Calculated properties

With PBEsol, we obtain for RePd₅Ge in No. 123 (on the lattice of RePd5Si) an electronic density of states near the Fermi level (within about 0.2 eV) of 1.139 states/eV per atom, a spin polarization ratio near the Fermi energy of 5.61 % and a maximum spin magnetic moment on a single atom of 0.681 Bohr magnetons.
With LDA, we obtain for Pt₄Te in No. 114 (on the lattice of Pt4Se) (remark: doubtful: the average over energy may be far from the value at the Fermi level itself, and can even change the other way) an electronic density of states near the Fermi level (within about 0.2 eV) of 0.398 states/eV per atom.
Calculations on Heusler TiRu₂Al in No. 225 with PBEsol yield an electronic density of states near the Fermi level (within about 0.2 eV) of 0.909 states/eV per atom, an average vF of 3.389 10⁵ m/s, an arithmetic mean of the Voigt and Reuss shear moduli of 100.5 GPa, a Young's modulus (Voigt–Reuss–Hill average) of 263.1 GPa, a C11 of 359.6 GPa and a C12 of 163.0 GPa.
Calculations on CoIn₆ in No. 123 (+2% uniaxial strain along [100]) with HSE06 yield an electronic density of states near the Fermi level (within about 0.2 eV) of 0.478 states/eV per atom, a strain energy Es of 2.064 meV/atom and a longitudinal stress in uniaxial tension (+) or compression (−) of 1.268 GPa.
With PBEsol, we obtain for Co₃Ge in No. 194 an electronic density of states near the Fermi level (within about 0.2 eV) of 1.553 states/eV per atom, a spin polarization ratio near the Fermi energy of -65.31 % and a maximum spin magnetic moment on a single atom of 1.028 Bohr magnetons.
Calculations on LaTi₂B₂ in No. 139 with LDA yield an electronic density of states near the Fermi level (within about 0.2 eV) of 0.797 states/eV per atom.
Calculations on TaNi6Cd in P4/mmm (-2% biaxial strain in the (001) plane) with PBEsol yield an electronic density of states near the Fermi level (within about 0.2 eV) of 0.778 states/eV per atom, a strain energy Es of 8.492 meV/atom and a mean in-plane normal stress in the tension-positive convention of -5.638 GPa.
Calculations on LiYbAg₂Sb₂ in No. 164 with r²SCAN (remark: doubtful: the average over energy may be far from the value at the Fermi level itself, and can even change the other way) yield an electronic density of states near the Fermi level (within about 0.2 eV) of 1.103 states/eV per atom.
Calculations on Co₄CuIn₃ in No. 156 with PBEsol yield an electronic density of states near the Fermi level (within about 0.2 eV) of 1.085 states/eV per atom, a spin polarization ratio near the Fermi energy of -62.80 % and a maximum spin magnetic moment on a single atom of 1.682 Bohr magnetons.
Calculations on Mo₂Co in No. 140 with PBEsol yield an electronic density of states near the Fermi level (within about 0.2 eV) of 1.052 states/eV per atom.
With TPSS, we obtain for Cd4SnSe5 in R-3m an electronic density of states near the Fermi level (within about 0.2 eV) of 0.112 states/eV per atom.
With HSE06, we obtain for BaGeF in R-3m an electronic density of states near the Fermi level (within about 0.2 eV) of 0.040 states/eV per atom.
With PBEsol, we obtain for MnCoBi₃ in No. 65 (+3.6% shear strain between [001] and [010]) an electronic density of states near the Fermi level (within about 0.2 eV) of 0.598 states/eV per atom, a spin polarization ratio near the Fermi energy of -6.70 %, a maximum spin magnetic moment on a single atom of 3.658 Bohr magnetons, a strain energy Es of 0.548 meV/atom and a shear stress component of 0.195 GPa.
Calculations on NiPtBi₃ in No. 11 (+0.75% uniaxial strain along [001]) with PBEsol yield an electronic density of states near the Fermi level (within about 0.2 eV) of 0.503 states/eV per atom, a strain energy Es of 0.128 meV/atom and a longitudinal stress in uniaxial tension (+) or compression (−) of 0.387 GPa.
Calculations on Sn₃S₅Se in No. 156 with LDA yield an electronic density of states near the Fermi level (within about 0.2 eV) of 0.088 states/eV per atom.
With PBEsol, we obtain for UIr₃B₂ in No. 191 (+1.5% uniaxial strain along [0001], other dimensions held) an electronic density of states near the Fermi level (within about 0.2 eV) of 1.165 states/eV per atom, a spin polarization ratio near the Fermi energy of 76.10 %, a maximum spin magnetic moment on a single atom of 1.801 Bohr magnetons, a strain energy Es of 3.321 meV/atom and a longitudinal stress in uniaxial tension (+) or compression (−) of 5.453 GPa.
Calculations on Sc₄ZrN₅ in No. 87 (+1% biaxial strain in the (100) plane, other dimensions held) with r²SCAN+SOC yield an electronic density of states near the Fermi level (within about 0.2 eV) of 0.145 states/eV per atom.
Calculations on Ta3Nb2W3 in Immm with r²SCAN yield an electronic density of states near the Fermi level (within about 0.2 eV) of 0.868 states/eV per atom.
Calculations on CoNi₂Ga in No. 123 with AM05 yield an electronic density of states near the Fermi level (within about 0.2 eV) of 1.094 states/eV per atom, an average vF of 2.083 10⁵ m/s, a spin polarization ratio near the Fermi energy of -67.80 % and a maximum spin magnetic moment on a single atom of 1.191 Bohr magnetons.
Calculations on Mn₃ZnSeTe₃ in No. 156 with LDA yield an electronic density of states near the Fermi level (within about 0.2 eV) of 0.573 states/eV per atom, a spin polarization ratio near the Fermi energy of -74.37 % and a maximum spin magnetic moment on a single atom of 4.263 Bohr magnetons.
Calculations on ScPt5Pb2 in I4/mmm with r²SCAN yield an electronic density of states near the Fermi level (within about 0.2 eV) of 0.562 states/eV per atom.
With PBEsol, we obtain for HfNbO₄ in No. 119 an electronic density of states near the Fermi level (within about 0.2 eV) of 0.809 states/eV per atom.
With GAM, we obtain for FeCo₇ in No. 47 an electronic density of states near the Fermi level (within about 0.2 eV) of 1.048 states/eV per atom, a spin polarization ratio near the Fermi energy of -76.71 % and a maximum spin magnetic moment on a single atom of 2.809 Bohr magnetons.
With r²SCAN+rVV10, we obtain for rock-salt InAs in Fm-3m (on the lattice of InP) an electronic density of states near the Fermi level (within about 0.2 eV) of 0.465 states/eV per atom and an average vF of 8.630 10⁵ m/s.
Calculations on Mn3Si in Pm-3n with r²SCAN (remark: doubtful: the run may have ended in a false, metastable or unconverged electronic or spin state) yield an electronic density of states near the Fermi level (within about 0.2 eV) of 0.724 states/eV per atom, a spin polarization ratio near the Fermi energy of 46.39 % and a maximum spin magnetic moment on a single atom of 1.784 Bohr magnetons. When Mn3Si (Fm-3m) is measured, the ordered moment is 0.19 μB (single crystal, for Mn, single-crystal neutron diffraction).
Calculations on IrCo₂NiGa₄ in No. 166 with PBEsol yield an electronic density of states near the Fermi level (within about 0.2 eV) of 0.491 states/eV per atom, a spin polarization ratio near the Fermi energy of -26.73 %, an arithmetic mean of the Voigt and Reuss shear moduli of 62.32 GPa, a Young's modulus (Voigt–Reuss–Hill average) of 169.3 GPa, a C11 of 308.6 GPa and a C12 of 150.9 GPa.
With HSE06, we obtain for rock-salt tantalum(III) nitride (at 2.5 GPa) an electronic density of states near the Fermi level (within about 0.2 eV) of 0.308 states/eV per atom and an average vF of 12.14 10⁵ m/s.
Calculations on Cu₅Zn₂Ga in No. 139 with v2-sregTM yield an electronic density of states near the Fermi level (within about 0.2 eV) of 0.283 states/eV per atom.
Calculations on Cr₃Co in No. 223 with HSE06 yield an electronic density of states near the Fermi level (within about 0.2 eV) of 0.427 states/eV per atom, a spin polarization ratio near the Fermi energy of 47.06 % and a maximum spin magnetic moment on a single atom of 1.950 Bohr magnetons.
With HSE06, we obtain for WGe in P4/nmm an electronic density of states near the Fermi level (within about 0.2 eV) of 0.126 states/eV per atom.
With r²SCAN, we obtain for infinite-layer LaNiO₂ (+2.4% uniaxial strain along [001], other dimensions held) an electronic density of states near the Fermi level (within about 0.2 eV) of 0.124 states/eV per atom, a spin polarization ratio near the Fermi energy of 64.85 %, a maximum spin magnetic moment on a single atom of 0.934 Bohr magnetons, a strain energy Es of 5.796 meV/atom and a longitudinal stress in uniaxial tension (+) or compression (−) of 5.703 GPa.
Calculations on La₂Sn₂Ge in No. 63 with r²SCAN yield an electronic density of states near the Fermi level (within about 0.2 eV) of 0.648 states/eV per atom.